{"formula": "Fe2O3", "sg": "R-3c", "case": "Ni substituting for Fe, 1 in 16", "xc": "N12", "remark": "doubtful: it includes the strain energy of another functional's geometry", "substitution energy [eV]": 8.5}
{"formula": "As1 Bi3 O3 S5 Sb3", "sg": "Cm", "case": "pair in the far arrangement", "xc": "MACE-MPA-0+D3(BJ) (machine-learned potential)", "remark": "doubtful: the cells may differ in a second way, such as a distortion that only some of them made, so their differences needn't come from the stated change", "pair binding energy (negative = bound) [eV]": 1.031}
{"formula": "Ti-V compound Ti₂V₁₁", "sg": "R3̄m", "case": "neutral vanadium vacancy (Vac(V)) (6-fold site), V-rich limit, 52-atom supercell", "xc": "PBEsol", "defect formation enthalpy ΔH_f [eV]": 0.7}
{"formula": "lanthanum iron aluminum oxide (La₂FeAlO₆)", "sg": "I4/m", "case": "(100) face, 5.4 Å slab", "xc": "WC", "remark": "not the ground state", "maximum spin magnetic moment on a single atom [μ_B]": 3.914}
{"formula": "cesium potassium bromide (CsK₂Br₃)", "sg": "P3̄m1", "case": "selenium substituting for bromine (SeBr) (next to 6 K), sublattice concentration 1/12", "xc": "HSE06", "a [Å]": 4.907, "c-axis length [Å]": 11.85, "mean dopant-site bond length (CN = 6) [Å]": 3.407, "per-atom volume change ΔV/V_0 [%]": 0.600}
{"formula": "Al2 As2 In1 Sb1", "sg": "P3m1", "case": "sulfur substituting for arsenic (SAs) (site 3 of 4), sublattice concentration 1/12", "xc": "BEEF-vdW", "remark": "doubtful: it includes the strain energy of another functional's geometry", "substitution energy [eV]": 0.2}
{"formula": "Hf-Co-Al compound HfCoAl₂", "sg": "P4/mmm", "case": "zirconium substituting for hafnium (ZrHf), sublattice concentration 1/8", "xc": "optB86b-vdW", "density of states within about 0.4 eV of the Fermi energy [states/eV per atom]": 0.665, "maximum spin magnetic moment on a single atom [μ_B]": 0.401}
{"formula": "W-Co-Ni compound W₂Co₃Ni₃", "sg": "R32", "case": "(101̄0) face, 9.7 Å slab", "xc": "HISS", "computed energy gap [eV]": 0.0}
{"formula": "lanthanum copper aluminum silicide (La₂CuAl₆Si₄)", "sg": "R3̄m", "case": "(101̄1) face, 3.6 Å slab", "xc": "WC", "remark": "doubtful: it includes the strain energy of another functional's geometry", "surface energy γ [J/m2]": 1.3}
{"formula": "Pd-Au-Sn compound Pd₈AuSn₆", "sg": "R3̄", "xc": "HSE12s", "density of states within about 0.4 eV of the Fermi energy [states/eV per atom]": 0.320}
{"formula": "Ca2Ir2In", "case": "(100) film, about 10 Å thick (on the ordered crystal's own axes), with Y for the outermost Ca", "xc": "WC", "density of states within about 0.2 eV of the Fermi energy [states/eV per atom]": 0.517}
{"formula": "Ti-W compound TiW₆", "sg": "R3̄m", "case": "neutral titanium vacancy (VTi), Ti-rich limit, 28-atom supercell", "xc": "vdW-DF3-opt2", "remark": "doubtful: it includes the strain energy of another functional's geometry", "defect formation enthalpy ΔH_f [eV]": 4.5}
{"formula": "B1 Cl2 O3 Rb1 Zn2", "sg": "R32", "case": "cadmium substituting for zinc (CdZn), with 7.14% cadmium", "xc": "HSE06", "computed widest DOS gap near the Fermi level E_F [eV]": 5.370, "computed gap between the highest occupied and lowest unoccupied levels [eV]": 5.370, "lab value": "undoped B1 Cl2 O3 Rb1 Zn2 (R32): optical gap 6.26 eV (UV absorption)"}
{"formula": "Cl1 Fr4 I5 K2", "sg": "P3̄m1", "xc": "r²SCAN", "ΔE_f [eV/atom]": -1.9}
{"formula": "Ta-V-Pt compound TaVPt₆", "sg": "P4/mmm", "xc": "r²SCAN", "remark": "doubtful", "density of states within about 0.4 eV of the Fermi energy [states/eV per atom]": 0.521, "spin polarisation near the Fermi level [%]": 61.08}
{"formula": "Fe-Co compound Fe₇Co", "sg": "P4/mmm", "xc": "LDA", "density of states within about 0.4 eV of the Fermi energy [states/eV per atom]": 0.998, "spin polarisation near the Fermi level [%]": 12.25, "maximum spin magnetic moment on a single atom [μ_B]": 2.261}
{"formula": "zinc molybdenum oxide (Zn₂Mo₃O₈)", "sg": "P6₃mc", "case": "chromium substituting for zinc (CrZn) (4-fold site), sublattice concentration 1/4", "xc": "r²SCAN", "remark": "doubtful: this method may have relaxed the cell to another structure than the given one", "substitution energy [eV]": 0.2}
{"formula": "ordered Ba₀.₅Sr₀.₅Te", "sg": "R3m", "case": "(112̄0) face, 9.4 Å slab", "xc": "PBEsol+D3(BJ)", "E_vac − E_CBM [eV]": 1.9}
{"formula": "calcium lanthanum copper silicide (Ca₂LaCu₄Si₄)", "sg": "C2/m", "xc": "WC", "density of states within about 0.4 eV of the Fermi energy [states/eV per atom]": 0.453}
{"formula": "Ag4CuAl3", "sg": "P2/m", "case": "(110) surface, 4.9 Å film", "xc": "PBEsol", "electron work function [eV]": 4.5}
{"formula": "Nb12MoAl3", "sg": "Pmmm", "case": "Hg substituting for Al (site 1 of 2), 1 in 6", "xc": "OFR2", "remark": "doubtful: it includes the strain energy of another functional's geometry", "substitution energy [eV]": 1.0}
{"formula": "YCuSi", "sg": "Pmmm", "case": "Ge substituting for Si, 1 in 8", "xc": "r²SCAN", "a [Å]": 3.899, "unit cell dimension b [Å]": 4.072, "c-axis length [Å]": 7.072, "mean dopant-site bond length (CN = 3) [Å]": 2.392, "per-atom volume change ΔV/V_0 [%]": 0.435}
{"formula": "ordered Ba₀.₅Ca₀.₅As", "sg": "P6̄m2", "case": "silicon substituting for arsenic (SiAs), sublattice concentration 1/16", "xc": "r²SCAN", "remark": "doubtful: the moment doesn't fit the electron count, so bands are partly filled on this k-mesh", "total magnetic moment per cell [μ_B]": 1.11, "maximum spin magnetic moment on a single atom [μ_B]": 0.170}
{"formula": "Cd3 Se1 Te4 Zn2", "sg": "P1", "xc": "PBEsol", "mean atomic volume [Å³/atom]": 30}
{"formula": "B1 Ga4 N1 P4", "sg": "Cm", "xc": "MACE-MPA-0 (machine-learned potential)", "remark": "without LO-TO splitting", "highest phonon wavenumber at q = 0 (without LO–TO splitting) [cm⁻¹]": 630}
{"formula": "ZrVAg", "sg": "P4/nmm", "case": "W substituting for V, 1 in 8", "xc": "r²SCAN", "substitution energy [eV]": -0.1}
{"formula": "Cr1 Ge1 O4", "sg": "I4₁md", "case": "(110) face, 8.8 Å slab", "xc": "BEEF-vdW", "net magnetic moment μ [μB per atom]": 0.3}
{"formula": "Ni-Pd-Cu-Sn compound Ni₃PdCu₂Sn₂", "sg": "Pn3̄m", "xc": "MACE-MPA-0 (machine-learned potential)", "remark": "doubtful: the cell and its end members may not have kept one structure", "mixing energy relative to Ni₂CuSn and Pd₂CuSn in the Fm3̄m structure [meV/atom]": 28.80}
{"formula": "ScMnGe", "sg": "I4/mmm", "case": "(001) surface, 13.4 Å film", "xc": "r²SCAN", "remark": "doubtful", "surface energy γ [J/m2]": 1.1}
{"formula": "Ga2TeSe4", "sg": "I4/m", "xc": "r²SCAN", "m_h* (harmonic average over directions) [m_e]": 1.020, "polycrystalline shear modulus in the Voigt-Reuss-Hill approximation [GPa]": 21.25, "modulus of elasticity (Hill average) [GPa]": 48.33, "elastic constant C11 [GPa]": 50.08, "elastic constant C12 [GPa]": -6.69, "elastic constant C13 [GPa]": 11.09}
{"formula": "Pt-Ag compound Pt₃Ag", "sg": "P6̄m2", "case": "neutral platinum vacancy (VPt) (next to 3 Ag and 9 Pt), 36-atom supercell", "xc": "r²SCAN", "density of states within about 0.4 eV of the Fermi energy [states/eV per atom]": 1.043}
{"formula": "ordered Ba₀.₅Ca₀.₅Au", "sg": "P4/mmm", "case": "(110) face, 5.3 Å slab", "xc": "HSE06", "density of states within about 0.2 eV of the Fermi energy [states/eV per atom]": 0.604}